Computed values

HfTiZnIn in P4mm, No. 99
functional: DFT-HSE06
softest optical mode frequency at q = 0 (negative if unstable): 96.70 cm-1

Si3C in Pmn21, -1.5% biaxial strain in the (100) plane, other dimensions held
functional: DFT-PBEsol
near-Fermi-level density of states (DOS, window half-width ≈ 0.2 eV): 0.121 states/eV per atom
elastic strain energy: 7.316 meV per atom
mean in-plane stress σ$_∥$ (positive = tensile): -5.631 GPa

InBPSb in Pmm2, No. 25
functional: revTPSS
remark: doubtful: it includes the strain energy of another functional's geometry
enthalpy of formation: 0.09 eV/atom

CdZn$_2$Se$_2$Te in P3m1, No. 156
functional: DFT (LDA)
remark: doubtful: it includes the strain energy of another functional's geometry
enthalpy of formation: -0.46 eV/atom

FeNi$_7$ in Fm$\bar{3}$m, No. 225, lattice parameters set to FePd$_7$ values
functional: DFT (LDA)
near-Fermi-level density of states (DOS, window half-width ≈ 0.2 eV): 1.698 states/eV per atom
spin polarisation near the Fermi level: -79.87 %
largest atomic spin magnetic moment: 3.030 Bohr magnetons

TaS$_2$ (tantalum disulfide) in R$\bar{3}$m, No. 166, (0001)-plane biaxial strain: -1.6%
functional: r2SCAN+D3(BJ)
softest optical mode frequency at q = 0 (negative if unstable): 232.0 cm-1

WRhPt in Imm2, No. 44
functional: DFT-PBEsol
near-Fermi-level density of states (DOS, window half-width ≈ 0.2 eV): 0.588 states/eV per atom
Fermi velocity averaged over the Fermi surface: 5.711 10⁵ m/s
G$_{Hill}$: 159.4 GPa
aggregate Young's modulus Y (VRH): 410.1 GPa
free-carrier plasma energy averaged over all directions: 6.381 eV
⟨ρλ⟩ (orientational average): 8.140 10⁻¹⁶ Ω m²

Ag$_2$InGaO$_4$ in Pnnm, No. 58
functional: DFT-PBEsol
remark: without LO-TO splitting
top zone-centre optical mode: 660 cm-1

Na$_2$MnSnSe$_4$ in I$\bar{4}$, No. 82
functional: DFT-HSE06
remark: doubtful: it relaxed to a cell whose proportions differ from the given one's by over 8%
theoretical E$_{gap}$: 2.46 eV

CaMnCr4Se8 in F-43m
functional: DFT-HSE06
magnetization M: 1.21 μB/atom

MoS$_3$ (molybdenum trisulfide) in Imma, No. 74
functional: DFT-PBEsol
remark: without LO-TO splitting
top zone-centre optical mode: 466 cm-1

Pb2CaS3 in P-3m1
functional: DFT-PBEsol
remark: doubtful
static relative permittivity: 42.0

ZrNiCu in I4mm, No. 107
functional: DFT-HSE06
softest optical mode frequency at q = 0 (negative if unstable): 151.3 cm-1

La$_3$Ga$_2$ in I4/mmm, No. 139
functional: MS0
cell volume per atom: 27.5 Å³/atom

TiNbMoPt in F$\bar{4}$3m, No. 216, lattice parameters set to TiNbMoCo values
functional: BEEF-vdW
softest optical mode frequency at q = 0 (negative if unstable): 173.8 cm-1

In2Al2PAs3 in P-4m2
functional: PBEsol+D3(BJ)-ATM
softest optical mode frequency at q = 0 (negative if unstable): 53.11 cm-1

BiSCl in P21/m
functional: HSE06+D3
theoretical E$_{gap}$: 2.29 eV
experiment: BiSCl (Pnma): band gap 1.9 eV (powder)

SbAlSe3 in R3m
functional: HSE06+D3
cell volume per atom: 23.9 Å³/atom

CaMg$_3$P$_2$N$_6$ in P1, No. 1
functional: SCAN
theoretical E$_{gap}$: 3.99 eV

La$_2$NiCuC in P4/mmm, No. 123, lattice parameters set to La$_2$NiZnC values
functional: DFT-r2SCAN
basal-plane ρλ: 17.53 10⁻¹⁶ Ω m²
bulk resistivity × MFP, c direction: 7.287 10⁻¹⁶ Ω m²

B$_2$Al$_4$P$_5$As in P3m1, No. 156, (0001)-plane biaxial strain: +1.5%
functional: N12
elastic strain energy: 4.574 meV per atom
mean in-plane stress σ$_∥$ (positive = tensile): 2.881 GPa

InGa$_2$Al$_2$As$_5$ in I$\bar{4}$m2, No. 119
functional: DFT-r2SCAN
speed of sound (shear waves, polycrystal): 2.942 km/s
Debye temperature derived from elastic moduli: 338.0 K

rock-salt PbTe in Fm-3m, +0.75% uniaxial strain along [110]
functional: N12
elastic strain energy: 0.240 meV per atom
uniaxial tensile stress (negative in compression): 0.342 GPa

MgCdO$_2$ in R$\bar{3}$m, No. 166, +2% biaxial strain in (0001), no Poisson relaxation
functional: rev-vdW-DF2
elastic strain energy: 8.530 meV per atom
mean in-plane stress σ$_∥$ (positive = tensile): 6.044 GPa